{"formula": "AgInTe2", "sg": "R3m", "xc": "DFT (PBEsol)", "atomic volume [Å^3/atom]": 26.6, "experiment": "AgInTe2 (I-42d): volume 33.02 Å³/atom (diffraction)"}
{"formula": "calcio-olivine (dicalcium silicate)", "case": "(100) biaxial strain, ε = +1%", "xc": "PET-OMat-S (machine-learned potential)", "atomic volume [Å^3/atom]": 14.3, "experiment": "unstrained Ca2SiO4 (Pnma): volume 14.02 Å³/atom (diffraction)"}
{"formula": "MoC2", "sg": "P6_222", "xc": "DFT (PBE)", "atomic volume [Å^3/atom]": 8.8}
{"formula": "Co2ZrSi6", "sg": "P-3m1", "xc": "PET-OMat-S (machine-learned potential)", "atomic volume [Å^3/atom]": 14.8}
{"formula": "PdNiSi2", "sg": "P21/m", "case": "+0.75% biaxial strain in the (001) plane", "xc": "PW91", "atomic volume [Å^3/atom]": 13.9}
{"formula": "HfSi5C6", "sg": "P3m1", "xc": "GFN1-xTB (tight binding)", "atomic volume [Å^3/atom]": 12.1}
{"formula": "Sb", "sg": "Pm-3m", "xc": "PET-OMat-S (machine-learned potential)", "atomic volume [Å^3/atom]": 29.6, "experiment": "volume 31.55 Å³/atom (diffraction)"}
{"formula": "Ga5AlBi6", "sg": "Cm", "xc": "PET-OMat-S (machine-learned potential)", "atomic volume [Å^3/atom]": 33.9}